Calculated properties

GGA-PBE gives In₂Al₂O₃S₃ (space group No. 146) (at 5 GPa) a volume strain εV of -4.777 %.
GGA-PBEsol predicts that Pt2AuAg (space group C2/m) has a DOS within ~0.2 eV of EF of 0.490 states/eV per atom.
DFT-LDA predicts that LaAs (space group P63/mmc) (started as NiAs type) (remark: doubtful) has a DOS within ~0.2 eV of EF of 0.116 states/eV per atom.
GGA-PBEsol gives Co2Pd2Fe (space group R3m) a mass per unit volume of 10.30 g/cm^3, a nearest-neighbor distance averaged over all atoms of 2.507 angstrom, a unit-cell edge length a of 2.619 angstrom, a c-axis length of 31.47 angstrom and a mean bond length between the Fe site and its 12 nearest neighbours of 2.585 angstrom.
GGA-PBE predicts that CaCu5-type YCo₅ ((101̄0) in-plane biaxial strain of -1.5%) has a c-axis length of 3.886 angstrom, a mass per unit volume of 7.831 g/cm^3, a nearest-neighbor distance averaged over all atoms of 2.472 angstrom, a shortest Y nearest-neighbour distance of 2.829 angstrom, a distance from Y to its farthest first-shell neighbor of 3.149 angstrom and a lattice strain Δd/d0 of the (101̄0) planes of 1.690 %. As measured, unstrained YCo5 (P6/mmm) has a = 4.942, c = 3.976 Å (diffraction) and a density of 7.6 g/cm³ (X-ray density).
PET-OMat-S (machine-learned potential) gives a sheet of TiSnSe₄ (titanium tin selenide) (biaxially strained in plane by -0.75%) a total energy per atom referenced to zero strain of 0.980 meV per atom and an average in-plane stress (tensile positive) of -0.526 N/m.
GGA-PBEsol gives LiO₃Cl (space group No. 11) (remark: without LO-TO splitting) a highest Γ-point phonon frequency of 971 1/cm.
PET-OMAD-S (machine-learned potential) predicts that pyrite-type SiO₂ (space group No. 205) has a cell volume per atom of 7.4 A^3/atom. In experiments on SiO2 (P3121), the volume is 12.56 Å³/atom (diffraction).
DFT-LDA predicts that Ga₂BAl₃N₆ (space group No. 157) has a calculated electronic band gap of 3.42 eV.
DFT-LDA gives NaCuO (space group I4/mmm) (+2% biaxial strain in the (001) plane) a directional harmonic mean hole mass ⟨1/mh*⟩⁻¹ of 3.295 m_e, a total energy per atom referenced to zero strain of 5.232 meV per atom and a mean in-plane stress σ∥ (positive = tensile) of 2.815 GPa.
r2SCAN+D3(BJ) predicts that Sb2STe2 (space group Cm) has a formation energy of -0.14 eV per atom.
BLYP predicts that PtPdSi₂ (platinum palladium silicide) (space group No. 31) ((001) in-plane biaxial strain of -3%, no out-of-plane cell relaxation) has a DOS within ~0.2 eV of EF of 0.271 states/eV per atom.